rhombohedral KBiSe2 (space group R3m, No. 160); MACE-MPA-0+D3(BJ) (machine-learned potential); cell volume per atom: 30.1 Å^3/atom [measured: KBiSe2 (R-3m): volume = 30.22 Å³/atom (298 K, diffraction)]
B2 iron monosilicide, (110) biaxial strain, ε = +2%; CHGNet 0.3.0 (machine-learned potential); lowest zone-center optical phonon frequency (negative if imaginary): -78.49 cm⁻¹
orthorhombic Fe3MnB2 (space group Fmm2, No. 42); r2SCAN+rVV10; cell volume per atom: 9.3 Å^3/atom
Ti6Mn4CoPd (space group I4/mmm); PET-OMat-S (machine-learned potential) (remark: without LO-TO splitting); ω_max(Γ): 318 cm⁻¹